Simulation summary

| compound | space group | case | experimental value | method | remark | result |
|---|---|---|---|---|---|---|
| Ti3VSi2Ge2 | No. 47 | (001) in-plane biaxial strain of +1.6%, no out-of-plane cell relaxation | - | PBE | - | total energy per atom referenced to zero strain 5.916 meV/atom; average in-plane stress (tensile positive) 3.850 GPa |
| InAl3As3Sb | No. 46 | - | - | SevenNet-0 (machine-learned potential) | - | mean atomic volume 26.5 Å³ per atom |
| FeCoZnSi | No. 216 | at 9 gigapascals | - | PBE | - | DOS at the Fermi level 1.239 states/eV per atom; avg. Fermi velocity vF 2.175 10⁵ m/s; near-EF spin polarization -68.83 %; highest spin moment of any atom 2.299 μB |
| YAl3N4 | Pm-3m | - | - | HSEsol | - | computed band-gap energy 2.75 eV |
| HfPtSe4 | P2/m | - | - | PET-OMat-S+D3(BJ) (machine-learned potential) | - | frequency of the lowest Γ-point optical mode (negative values denote imaginary frequencies) -59.24 cm^-1 |
| φ-AgIn2 | I4/mcm | -0.8% biaxial strain in the (001) plane | unstrained AgIn2 (I4/mcm): volume = 22.17 Å³/atom (diffraction) | r2SCAN | - | mean atomic volume 22.3 Å³ per atom |
| InScO3 | C2/m | - | - | PBE | - | ρ_calc 5.283 g cm⁻³; average nearest-neighbour interatomic distance 2.070 Å; cell parameter a 12.10 Å; b 3.253 Å; lattice parameter c 6.902 Å; angle between the a and c axes of the conventional cell 106.0 deg |
| Al2ZrO5 | No. 63 | - | - | rigid-ion Morse (force field) | - | mean atomic volume 11.2 Å³ per atom |
| rutile-type silica | - | - | - | LDA | doubtful: it includes the strain energy of another functional's geometry | relative total energy (P41212 phase taken as zero) -0.47 meV/atom |
| AlB2N3 | No. 8 | -1.2% (001) biaxial strain | - | rev-vdW-DF2 | - | computed minimum direct band gap 3.736 eV |
| In2B2AsSb3 | No. 25 | - | - | r2SCAN | - | mean atomic volume 24.5 Å³ per atom |
| Nb2Mo4IrPt | No. 6 | +1.6% [010] uniaxial strain | - | LDA | - | cell parameter a 4.960 Å; b 5.045 Å; lattice parameter c 4.971 Å; ρ_calc 12.78 g cm⁻³; average nearest-neighbour interatomic distance 2.540 Å; minimum first-shell distance around Pt 2.762 Å |
| W2Mo2S5Se3 | - | two-dimensional crystal | - | MS2 | doubtful | electron affinity (EA) 3.83 eV |
| Cu4SnIn | F-43m | at 8 GPa | - | PET-MAD-S 1.6 (machine-learned potential) | - | mean atomic volume 13.9 Å³ per atom |
| NbMoSe4 | No. 187 | - | - | LDA | doubtful: it includes the strain energy of another functional's geometry | E_f -0.80 eV atom⁻¹ |
| In3GaSe2S2 | No. 156 | -2% (0001) biaxial strain | - | PET-OMat-S+D3(BJ) (machine-learned potential) | - | total energy per atom referenced to zero strain 6.070 meV/atom; average in-plane stress (tensile positive) -1.876 GPa |
| Pd2MnNiO4 | No. 12 | - | - | PBE | - | N(E) within ~0.2 eV of EF 0.471 states/eV per atom; near-EF spin polarization -10.76 % |
| Bi5PSe3Te3 | No. 156 | - | - | rVV10 | - | ρ_calc 7.381 g cm⁻³; average nearest-neighbour interatomic distance 3.020 Å; cell parameter a 4.319 Å; lattice parameter c 23.62 Å; average P-site bond length (3 nearest neighbors) 2.824 Å |
| InSnTe2 | No. 123 | +1% (001) biaxial strain | - | r2SCAN | - | frequency of the lowest Γ-point optical mode (negative values denote imaginary frequencies) 16.29 cm^-1 |
| GeSi5N8 | No. 82 | - | - | MACE-MPA-0 (machine-learned potential) | - | mean atomic volume 10.1 Å³ per atom |
| 2H-niobium disulfide | - | at 2 gigapascals | - | PBE+D3(BJ) | - | mean atomic volume 18.1 Å³ per atom |
| MnCoAgSn | No. 216 | -1.6% [111] uniaxial strain | - | LDA | - | cell parameter a 6.135 Å; ρ_calc 9.799 g cm⁻³; average nearest-neighbour interatomic distance 2.598 Å; minimum first-shell distance around Mn 2.566 Å; longest Mn–X distance (X = first-shell neighbor) 2.687 Å; mean lateral strain ε_lat 0.555 % |
| Sn2Si3C4Ge | No. 8 | +3% (001) biaxial strain | - | SevenNet-l3i5 (machine-learned potential) | - | total energy per atom referenced to zero strain 20.70 meV/atom; average in-plane stress (tensile positive) 7.255 GPa |
| Mg2CdZnO4 | No. 6 | +1% (001) biaxial strain | - | PBE0@PBE | - | computed minimum direct band gap 3.496 eV |
| ZrAs | F-43m | - | - | r2SCAN | doubtful: it includes the strain energy of another functional's geometry | relative total energy (P63/mmc phase taken as zero) 688.7 meV/atom |
| BaSrZr2O6 | No. 38 | (100) in-plane biaxial strain of +3%, no out-of-plane cell relaxation | - | SCAN | - | computed minimum direct band gap 4.250 eV |
| NaAuClBr | No. 160 | - | - | PBE | - | frequency of the lowest Γ-point optical mode (negative values denote imaginary frequencies) 15.23 cm^-1 |
| inverse perovskite Ti3AlN | - | at 1.5 gigapascals | - | PBEsol+U | - | frequency of the lowest Γ-point optical mode (negative values denote imaginary frequencies) 170.5 cm^-1 |
| SnGe2N4 | R3m | +2.4% shear strain between [1-100] and [11-20] | - | PBEsol | doubtful | harmonic mean of the directional hole effective masses 1.114 m₀ |
| GaAlSb2 | No. 160 | strained +2.25% in shear between [1-100] and [11-20] | - | PBEsol | without LO-TO splitting | ω_max(Γ) 317 cm^-1 |
| TiMo2ReTe8 | No. 187 | - | - | r2SCAN | - | N(E) within ~0.4 eV of EF 0.333 states/eV per atom |
| ScInTe2H2 | No. 25 | - | - | SevenNet-l3i5 (machine-learned potential) | doubtful: it relaxed to a cell whose proportions differ from the given one's by over 8% | mean atomic volume 19.9 Å³ per atom |